PET-MAD-S 1.6 (machine-learned potential) predicts that Pb₂Au₄As₃Sb [Cm] has a volume per atom of 26.3 A^3/atom. DFT-r2SCAN gives Hg2ZnS2Se [P3m1] a volume per atom of 24.9 A^3/atom. MACE-MPA-0 (machine-learned potential) gives SiSn [R-3m] a volume per atom of 27.1 A^3/atom. DFT-PBEsol predicts that C54 TiGe2 [Fddd] has a volume per atom of 15.5 A^3/atom. In experiments on it, the volume is 15.97 Å³/atom (diffraction). DFT-PBEsol predicts that AlScY₂O₆ [R-3] has a volume per atom of 11.2 A^3/atom. DFT-PBE predicts that VTaN₂ [Pmm2] has a volume per atom of 9.9 A^3/atom. PET-MAD-S 1.6+D3(BJ) (machine-learned potential) gives InSc₂YN₄ [C2/m] a volume per atom of 12.4 A^3/atom. DFT-PBE predicts that Cd₄MgSe₅ [Cm] has a volume per atom of 29.2 A^3/atom. DFT-r2SCAN gives Ta₆CN₂ [P312] a volume per atom of 13.5 A^3/atom. SevenNet-0 (machine-learned potential) predicts that ZnMgGe₂O₆ [Cm] has a volume per atom of 11.3 A^3/atom. DFT-PBE gives Co₂CaAs₂ [I4/mmm] a volume per atom of 16.6 A^3/atom. PET-MAD-S 1.6+D3(BJ) (machine-learned potential) gives argutite (GeO₂) a volume per atom of 9.2 A^3/atom. In experiments on GeO2 (P42/mnm), the volume is 9.26 Å³/atom (diffraction). PET-OMat-S (machine-learned potential) gives Ni2PtPd3Si3 [Amm2] a volume per atom of 13.6 A^3/atom. DFT-PBE gives In₅AlN₆ [P31m] a volume per atom of 15.0 A^3/atom. DFT-PBEsol predicts that D019 SnMg₃ has a volume per atom of 22.1 A^3/atom. DFT-PBE gives Cs2SrPbF6 [Fm-3m] a volume per atom of 23.0 A^3/atom. DFT-PBEsol gives InSb a volume per atom of 34.3 A^3/atom. In experiments on InSb (F-43m), the volume is 33.98 Å³/atom (diffraction). Stillinger-Weber (force field) predicts that Hg₇S₂Te₅ [Cm] has a volume per atom of 31.0 A^3/atom. DFT-PBEsol gives Pb₂TeS [P4/mmm] a volume per atom of 29.7 A^3/atom. DFT-PBE predicts that AlInO₃ [R3c] has a volume per atom of 10.6 A^3/atom. DFT-PBEsol gives PdPtGeSi [Pmn2₁] a volume per atom of 15.4 A^3/atom. PET-OMat-S (machine-learned potential) predicts that SnCs₂GeCl₆ [P4/mmm] has a volume per atom of 33.2 A^3/atom. PET-MAD-S 1.6+D3(BJ) (machine-learned potential) predicts that β-Ge3N4 [P63/m] has a volume per atom of 12.2 A^3/atom. DFT-PBEsol gives wurtzite CdTe [P63mc] a volume per atom of 33.9 A^3/atom. Experiment gives CdTe (F-43m) a volume of 34.01 Å³/atom (diffraction).